RbBiSTe in R3m by vdW-DF3-opt2 => volume 33.1 Å³/atom
intermetallic PtAg<sub>8</sub> in I4/mmm by EAM (force field) => volume 16.6 Å³/atom
Zn<sub>2</sub>Si (zinc silicide) in R-3m by HISS => volume 16.4 Å³/atom
Mg2Zn2SnSiO8 in C2/m by GGA-PBEsol => volume 10.5 Å³/atom
Rb<sub>2</sub>InBr<sub>5</sub> (rubidium indium bromide) in P4/mmm by optB88-vdW => volume 38.7 Å³/atom
BeCdO<sub>2</sub> (beryllium cadmium oxide) in I-42d, under uniaxial strain of -1% in the [100] direction by MACE-MPA-0 (machine-learned potential) => volume 10.8 Å³/atom
VSi in P213 by HSE06 => volume 12.9 Å³/atom
MgCd<sub>3</sub>S<sub>4</sub> (magnesium cadmium sulfide) in R3m by r²SCAN => volume 24.7 Å³/atom
Ge<sub>3</sub>Pb<sub>5</sub> in P-43m by LDA => volume 32.6 Å³/atom
As4Te3 in R-3m, at 1.5 GPa by r²SCAN+D3(BJ) => volume 24.8 Å³/atom
MoSiC<sub>2</sub> in Pmn2<sub>1</sub> by GGA-PBEsol => volume 11.4 Å³/atom
Sn7C in Pmm2, +1.5% uniaxial strain along [001] by GGA-PBEsol => volume 29.2 Å³/atom
La<sub>2</sub>GaAl<sub>2</sub>Ge (lanthanum gallium aluminum germanide) in P-6m2 by MS1 => volume 23.8 Å³/atom
Cd<sub>2</sub>ZnO<sub>3</sub> (cadmium zinc oxide) in Cc by LDA => volume 14.1 Å³/atom
Ge4SnSSe4 in R3m, +2.25% uniaxial strain along [1-100] by GGA-PBEsol => volume 22.3 Å³/atom
La3P2Te in Immm by MACE-MPA-0 (machine-learned potential) => volume 29.7 Å³/atom
Mg3Hf2ZrIr3In3 in Imm2 by GGA-PBEsol => volume 17.5 Å³/atom
BaGa<sub>2</sub>Te<sub>4</sub> (barium gallium telluride) in Cccm by PET-OMat-S (machine-learned potential) => volume 36.9 Å³/atom
intermetallic MgPt<sub>2</sub>Zn<sub>3</sub> in P6/mmm by HISS => volume 16.3 Å³/atom
VNbCN in P4/nmm by r²SCAN => volume 10.0 Å³/atom
CaInGeH in P3m1 by LDA => volume 18.9 Å³/atom
layered hexagonal MgMoN<sub>2</sub>, +0.8% (11-20) biaxial strain by SCAN => volume 9.7 Å³/atom; vs measured: unstrained MgMoN2 (P63/mmc): volume = 9.68 Å³/atom (298 K, diffraction)
BaSrTe2 in P4/mmm by LDA => volume 38.1 Å³/atom
intermetallic Ta<sub>3</sub>NbPd<sub>8</sub> in C2/m by AM05 => volume 15.2 Å³/atom